1. LuGa2Al2 (I4/mmm): r²SCAN volume per atom 18 Å3/atom
2. NbCo2Si (Fm-3m): MACE-MPA-0 (machine-learned potential) volume per atom 12 Å3/atom
3. Ta7CrAu4 (I4mm, No. 107): PET-OMat-S (machine-learned potential) volume per atom 17 Å3/atom
4. Zr3Pd (Pm-3n, No. 223): HSE volume per atom 20 Å3/atom
5. B2 CoGa (Pm-3m), -0.75% biaxial strain in the (111) plane: r²SCAN volume per atom 11 Å3/atom; vs observed: unstrained CoGa (Pm-3m): volume = 11.92 Å³/atom (diffraction)
6. In3Ga2AsSb4 (R3m, No. 160): r2SCAN+rVV10 volume per atom 31 Å3/atom
7. Mn23C6 (Fm-3m, No. 225), at 1.5 GPa: GGA-PBEsol (remark: doubtful) volume per atom 9 Å3/atom; vs observed: Mn23C6 (Fm-3m) at ambient pressure: volume = 10.25 Å³/atom (298 K, diffraction)
8. Rh4NiPtAl6 (C2/m, No. 12): r²SCAN volume per atom 13 Å3/atom
9. InGa4P3Sb2 (Imm2, No. 44), uniaxial strain ε = +1.6% along [001]: r²SCAN volume per atom 25 Å3/atom
10. Ta5Ti3 (Im-3m): r2SCAN-L volume per atom 18 Å3/atom
11. Y3Au2Ag3 (P-62m), +1% uniaxial strain along [11-20]: SevenNet-l3i5 (machine-learned potential) volume per atom 23 Å3/atom
12. W3Pd2 (I4/mmm, No. 139), +1% biaxial strain parallel to (110): GGA-PBEsol volume per atom 15 Å3/atom
13. Co2NiCu2 (R-3m, No. 166): EAM (force field) volume per atom 11 Å3/atom
14. Co2Sn (P6_3/mmc, No. 194): PET-OMat-S (machine-learned potential) volume per atom 14 Å3/atom; vs observed: volume = 12.62 Å³/atom (diffraction)
15. Ti2ZrRuN4 (P-6m2, No. 187), at 3 GPa: HSE volume per atom 10 Å3/atom
16. Zr2CoNi3Ge3 (Amm2, No. 38), -1% biaxial strain parallel to (001): GGA-PBEsol volume per atom 14 Å3/atom
17. SeO2 (P42/mbc), at 3 GPa: rev-vdW-DF2 volume per atom 13 Å3/atom; vs observed: SeO2 (P42/mbc) at ambient pressure: volume = 14.75 Å³/atom (286 K, diffraction)
18. Ti2Ta2W2C3 (C2/m, No. 12): GGA-PBEsol volume per atom 13 Å3/atom
19. Cr2GaC MAX phase (P63/mmc): GGA-PBEsol volume per atom 11 Å3/atom
20. Co2Ag3Al3 (P4/mmm, No. 123): GGA-PBEsol volume per atom 14 Å3/atom
21. InCuSnS3 (Ama2, No. 40): PET-OMat-S (machine-learned potential) volume per atom 21 Å3/atom
22. ReRuIr4 (P2/m, No. 10): GGA-PBEsol volume per atom 14 Å3/atom
23. Ti4CrMoNi2 (P4/mmm): r2SCAN+rVV10 volume per atom 14 Å3/atom
24. Ti4RuAlC2 (P-6m2, No. 187): GGA-PBEsol volume per atom 13 Å3/atom
25. MgBe2Zn2S5 (R3m, No. 160), R3m-ordered, unlike-pair fraction 40%: HSE volume per atom 18 Å3/atom
26. Cu2O (Imma, No. 74): SevenNet-l3i5 (machine-learned potential) volume per atom 13 Å3/atom; vs observed: Cu2O (Pn-3m): volume = 12.96 Å³/atom (diffraction)
27. MgCo4In3 (P4/mmm, No. 123): rVV10 volume per atom 15 Å3/atom
28. PrPtPdGa (P6_3mc, No. 186): GGA-PBEsol volume per atom 19 Å3/atom
29. Sc6TaO12 (R-3, No. 148): MACE-MPA-0 (machine-learned potential) volume per atom 12 Å3/atom
30. Fe2Co5Ni (I4/mmm, No. 139): EAM (force field) volume per atom 11 Å3/atom
31. BaZn2Si (Pmmn, No. 59): HSEsol volume per atom 22 Å3/atom
32. NbW3Se6Te2 (P-6m2, No. 187): rev-vdW-DF2 volume per atom 22 Å3/atom